Computed values

In the lab, Mn2V2O7 (C2/m) shows a = 6.713, b = 8.725, c = 4.969 Å (beta, monoclinic, diffraction, on the paper's own axes) and a density of 3.8 g/cm³ (thortveitite type, X-ray). DFT-r2SCAN predicts that β-Mn2V2O7 in C2/m has a unit cell dimension b of 8.720 Å, a unit-cell parameter c of 5.009 Å, a mass per unit volume of 3.937 g cm⁻³, a mean nearest-neighbour distance of 1.795 Å, a lattice angle β of the conventional cell of 101.9 deg and a shortest center-to-vertex distance in the Mn coordination polyhedron of 2.057 Å.